KLaIn$_{2}$Br$_{6}$ in #146, at the lattice parameters of KYIn$_{2}$Br$_{6}$ by HISS+SOC => computed band gap 4.1 eV
ordered In$_{0.25}$Al$_{0.75}$P in #115 by evGW0@r2SCAN => computed band gap 2.4 eV
RuPdSi in #129 by BEEF-vdW => computed band gap 0.0 eV
Al4Te3SeAt4 in P1, at 2 GPa by rVV10 => computed band gap 0.9 eV
ordered Nb$_{2}$Te$_{0.75}$S$_{0.25}$ in #107 by HSE06+D3(BJ) => computed band gap 0.0 eV
AgAlS2 in R-3m, +2% biaxial strain in the (0001) plane by DFT (PBEsol) => computed band gap 1.7 eV [experiment: unstrained AgAlS2 (I-42d): band gap = 3.13 eV (single crystal, room-temperature gap)]
ZnSbP in #1 by HSEsol => computed band gap 0.2 eV
Zr2Ga in I4/mcm by v2-sregTM => computed band gap 0.0 eV [experiment: band gap = 0 eV (C16, a metal, no gap)]
MoPbO$_{4}$ in #198 by HSE06 hybrid DFT => computed band gap 5.4 eV
MgAg2SiSe4 in I-42m by N12-SX => computed band gap 1.9 eV
LiCu$_{3}$ in #25 by revTPSS => computed band gap 0.0 eV
CsMg$_{2}$Hg$_{2}$As$_{3}$ in #47 by MN12-L (remark: doubtful: the gap is so narrow that the bands may be crossed or inverted) => computed band gap 0.1 eV
ordered Cd$_{0.4}$Hg$_{0.6}$S in #160 by SG4 => computed band gap 0.0 eV
Sr$_{2}$MgTe$_{3}$ in #164 by DD-r2SCANH => computed band gap 2.9 eV
CaRhAl5 in P4/mmm by DFT (PBEsol) => computed band gap 0.0 eV
AlBAs$_{2}$ in #115, (001) biaxial strain, ε = -0.75% by optB88-vdW => computed band gap 0.8 eV
Y2Ru4Ge2AsP in Amm2 by PBEsol+DMFT => computed band gap 0.0 eV
SnPbCl$_{4}$ in #2 by DD-RSH-CAM => computed band gap 4.6 eV
LiGaS$_{2}$ in #115, at the lattice parameters of LiInS$_{2}$ by B3LYP => computed band gap 2.9 eV [experiment: unstrained LiGaS2 (Pna21): band gap = 4.15 eV]
KTl$_{2}$TaO$_{4}$ in #8, (001) biaxial strain, ε = -0.5% by AK13 => computed band gap 4.4 eV
PtTe in #166, ε_[1-100] = -2.4%, uniaxial by N12-SX => computed band gap 0.0 eV [experiment: unstrained PtTe (R-3m): band gap = 0 eV (a metal, no gap)]
AgAu$_{2}$TeSe$_{3}$I in #8, ε_[001] = -1.5%, uniaxial by RS-DDH => computed band gap 1.3 eV
La$_{3}$Tl$_{3}$S$_{3}$TeSe$_{2}$ in #8 by HSE06 hybrid DFT => computed band gap 2.4 eV
LaCoIrGe$_{2}$ in #119 by r2SCAN-L => computed band gap 0.0 eV
MgHfNi$_{4}$ in #216 by HSE06 hybrid DFT => computed band gap 0.0 eV
AuAg$_{2}$In in #139 by HISS => computed band gap 0.0 eV
CdPbF$_{6}$ in #148 by HSE12s (remark: doubtful: it relaxed to a cell whose proportions differ from the given one's by over 8%) => computed band gap 4.7 eV
Sr$_{2}$ScSbO$_{6}$ in #12 by TASK => computed band gap 5.0 eV
Sc2RuFe in P4/mmm by HSE06 hybrid DFT => computed band gap 0.0 eV
CdSnO3 in R3c by PBE0-1/3 => computed band gap 4.0 eV [experiment: CdSnO3 (Pnma): band gap = 3.0 eV (powder)]
B$_{2}$NP in #160, +4.5% biaxial strain in (10-10), no Poisson relaxation by HSE06 hybrid DFT => computed band gap 0.8 eV
KLiSe in #129 by HSE06 hybrid DFT => computed band gap 3.7 eV